r²SCAN run on Os (No. 194) finished: lattice constant a = 2.738 Å, lattice constant c = 4.3175 Å [experiment: a = 2.74, c = 4.33 Å (hexagonal)]
DFT-LDA run on polar orthorhombic (Pca21) Hf0.5Zr0.5O2 with La on 6.25% of the cation sites, Sc on 6.25% of the cation sites and compensating vacancies on 3.12% of the O sites, stress-free, one quasi-random Hf14Zr14La2Sc2O62 cell (remark: not checked against measurements; the polar phase is strongly distorted) finished: lattice constant a = 5.168 Å, lattice constant b = 5.039 Å, lattice constant c = 5.079 Å
r²SCAN run on Hf0.5Zr0.5O2:(Y,Ta) in the polar Pca2₁ phase, on 6.25% and 6.25% of cation sites respectively, (001) film, biaxial strain ε = -2%, one quasi-random cation arrangement in a Hf14Zr14Y2Ta2O64 cell (remark: not checked against measurements) finished: lattice constant a = 5.167 Å, lattice constant b = 4.960 Å, lattice constant c = 5.156 Å
GGA-PBEsol run on rutile TiO2 with 2 La for Ti and 2 F for O in 8 formula units, lowest arrangement found, stress-free, space group P1, the ideal rutile cell's axes a ≤ b (remark: not checked against measurements; the rutile cell is partly reconstructed) finished: lattice constant a = 5.199 Å, lattice constant b = 5.220 Å, lattice constant c = 2.970 Å, volume per formula unit = 39.04 Å³, largest deviation of a cell angle from 90° = 14.1 degrees
r2SCAN+rVV10 run on polar orthorhombic (Pca21) Hf0.5Zr0.5O2 with Si on 6.25% of the cation sites, (001) film at -2% biaxial strain, one quasi-random Hf15Zr15Si2O64 cell (remark: not checked against measurements) finished: lattice constant a = 5.188 Å, lattice constant b = 4.922 Å, lattice constant c = 5.105 Å
HSE run on wurtzite GaN alloyed with Yb at 8.33% of the cation sites, stress-free, Ga44Yb4N48 SQS supercell, one configuration (remark: not checked against measurements) finished: lattice constant a = 3.233 Å, lattice constant c = 5.211 Å
DFT-LDA run on rutile-phase TiO2, (001) film strained to 50% of the lattice mismatch with RhO2, space group P42/mnm, ideal rutile axes with a ≤ b (remark: not checked against measurements) finished: lattice constant a = 4.490 Å, lattice constant b = 4.490 Å, lattice constant c = 2.947 Å, volume per formula unit = 29.70 Å³
r²SCAN run on wurtzite Al0.75Sc0.25N with 4.17% Zn on the cation sublattice and 4.17% O on the anion sublattice, stress-free, Al34Sc12Zn2N46O2 SQS supercell, one configuration (remark: not checked against measurements) finished: lattice constant a = 3.224 Å, lattice constant c = 5.031 Å
r²SCAN run on Y2Cu2In (No. 127) finished: lattice constant a = 7.504 Å, lattice constant c = 3.747 Å
GGA-PBEsol run on HgCd2 (I4/mmm) finished: lattice constant a = 3.888 Å, lattice constant c = 8.627 Å [experiment: a = 3.965, c = 8.607 Å (MoSi2 type)]
r²SCAN run on AlN (wurtzite), Be content 12.5% and Hf content 12.5% of cation sites, stress-free, Al36Be6Hf6N48 SQS supercell, one configuration (remark: not checked against measurements) finished: lattice constant a = 3.157 Å, lattice constant c = 4.919 Å
r2SCAN+rVV10 run on h-BN-like Ga0.75Sc0.25N with 8.33% La substitution on the cation sublattice, layers constrained to be planar, stress-free, Ga32Sc12La4N48 SQS supercell, one configuration (remark: not checked against measurements) finished: lattice constant a = 3.491 Å, lattice constant c = 4.685 Å
GGA-PBEsol run on anatase TiO2:Zn (2 Zn replacing Ti, 2 O vacancies, 8-formula-unit cell), space group P21, fully optimized lattice, most stable atomic arrangement found, axes referred to ideal anatase with a ≤ b (remark: not checked against measurements; the anatase cell is probably only metastable; the anatase cell is partly reconstructed) finished: lattice constant a = 3.377 Å, lattice constant b = 3.868 Å, lattice constant c = 10.265 Å, volume per formula unit = 33.51 Å³, largest deviation of a cell angle from 90° = 1.4 degrees
r²SCAN run on CrB4 (No. 71), lattice parameters a < b < c (remark: the lattice has imaginary phonons at 295 K in one or more functionals) finished: lattice constant a = 2.849 Å, lattice constant b = 4.731 Å, lattice constant c = 5.460 Å [experiment: a = 2.872, b = 4.748, c = 5.486 Å (293 K, diffraction, on the paper's own axes)]
r2SCAN+rVV10 run on GaN:Mg,Ti (8.33 and 8.33 cat%, respectively), layered hexagonal structure with the layers fixed flat, stress-free, Ga40Mg4Ti4N48 SQS supercell, one configuration (remark: not checked against measurements) finished: lattice constant a = 3.339 Å, lattice constant c = 4.605 Å
RPBE run on L12 TaRh3 finished: lattice constant a = 3.914 Å [experiment: a = 3.86 Å (L1_2)]
r2SCAN+rVV10 run on vacancy-compensated Ca-doped wurtzite Al0.67Sc0.33N (Ca on 18.8% of cation sites, vacancies on 6.25% of N sites), stress-free, Al23Sc16Ca9N45 SQS supercell, one configuration (remark: not checked against measurements) finished: lattice constant a = 3.445 Å, lattice constant c = 4.827 Å
r²SCAN run on SrMgIn3 (No. 119) finished: lattice constant a = 4.700 Å, lattice constant c = 12.660 Å [experiment: a = 4.689, c = 12.629 Å (single crystal, single-crystal X-ray diffraction)]
GGA-PBEsol run on GaN (wurtzite), Mg content 4.17% and Si content 4.17% of cation sites, stress-free, Ga44Mg2Si2N48 SQS supercell, one configuration (remark: not checked against measurements) finished: lattice constant a = 3.178 Å, lattice constant c = 5.177 Å
GGA-PBEsol run on wurtzite GaN alloyed with Gd at 8.33% of the cation sites, (0001) film, biaxial strain ε = -2%, one quasi-random cation arrangement in a Ga44Gd4N48 cell (remark: not checked against measurements) finished: lattice constant a = 3.174 Å, lattice constant c = 5.297 Å
GGA-PBEsol run on wurtzite GaN alloyed with Nd at 16.7% of the cation sites, stress-free, Ga40Nd8N48 SQS supercell, one configuration (remark: not checked against measurements) finished: lattice constant a = 3.306 Å, lattice constant c = 5.301 Å
GGA-PBEsol run on polar orthorhombic (Pca21) ZrO2 with Y on 6.25% of the cation sites and compensating vacancies on 1.56% of the O sites, (001) film at -2% biaxial strain, one quasi-random Zr30Y2O63 cell (remark: not checked against measurements) finished: lattice constant a = 5.160 Å, lattice constant b = 4.964 Å, lattice constant c = 5.171 Å
r2SCAN+rVV10 run on polar orthorhombic (Pca21) HfO2 with Al on 18.8% of the cation sites and compensating vacancies on 4.69% of the O sites, stress-free, one quasi-random Hf26Al6O61 cell (remark: not checked against measurements; the polar phase is strongly distorted) finished: lattice constant a = 5.203 Å, lattice constant b = 4.953 Å, lattice constant c = 5.017 Å
r2SCAN+rVV10 run on wurtzite GaN alloyed with In at 33.3% of the cation sites, (0001) film, biaxial strain ε = -1%, one quasi-random cation arrangement in a Ga32In16N48 cell (remark: not checked against measurements) finished: lattice constant a = 3.262 Å, lattice constant c = 5.382 Å
DFT-LDA run on GaN (wurtzite), Sr content 8.33% and Ge content 8.33% of cation sites, stress-free, Ga40Sr4Ge4N48 SQS supercell, one configuration (remark: not checked against measurements; the atoms moved further after the cell was relaxed, which leaves some stress) finished: lattice constant a = 3.208 Å, lattice constant c = 5.225 Å
DFT-LDA run on In-doped rutile TiO2 with 2 In replacing Ti and 2 interstitial Li per 8 formula units, stress-free C2 cell, most stable atomic arrangement found, axes from the ideal rutile unit cell (a ≤ b) (remark: not checked against measurements) finished: lattice constant a = 4.749 Å, lattice constant b = 4.800 Å, lattice constant c = 2.974 Å, volume per formula unit = 33.84 Å³, largest deviation of a cell angle from 90° = 3.0 degrees
GGA-PBEsol run on half-Heusler MgAuSn finished: lattice constant a = 6.420 Å [experiment: a = 6.41 Å (diffraction)]
DFT-LDA run on Hf0.5Zr0.5O2:(Ga,Nb) in the polar Pca2₁ phase, on 12.5% and 12.5% of cation sites respectively, stress-free, Hf12Zr12Ga4Nb4O64 SQS supercell, one configuration (remark: not checked against measurements) finished: lattice constant a = 5.202 Å, lattice constant b = 4.939 Å, lattice constant c = 4.978 Å
DFT-LDA run on GaN (wurtzite), Ca content 16.7% and Sn content 16.7% of cation sites, stress-free, Ga32Ca8Sn8N48 SQS supercell, one configuration (remark: not checked against measurements) finished: lattice constant a = 3.301 Å, lattice constant c = 5.309 Å
r²SCAN run on charge-compensated wurtzite AlN with 4.17% of the cation sites and 4.17% of the N sites vacant, unstrained Al46N46 supercell finished: lattice constant a = 3.127 Å, lattice constant c = 4.988 Å
DFT-LDA run on polar orthorhombic (Pca21) Hf0.5Zr0.5O2 with Gd on 12.5% of the cation sites and compensating vacancies on 3.12% of the O sites, stress-free, Hf14Zr14Gd4O62 SQS supercell, one configuration (remark: not checked against measurements) finished: lattice constant a = 5.206 Å, lattice constant b = 5.044 Å, lattice constant c = 5.087 Å
DFT-LDA run on polar orthorhombic (Pca21) Hf0.5Zr0.5O2 with Gd on 6.25% of the cation sites and compensating vacancies on 1.56% of the O sites, (001) film at -2% biaxial strain, one quasi-random Hf15Zr15Gd2O63 cell (remark: not checked against measurements) finished: lattice constant a = 5.109 Å, lattice constant b = 4.915 Å, lattice constant c = 5.120 Å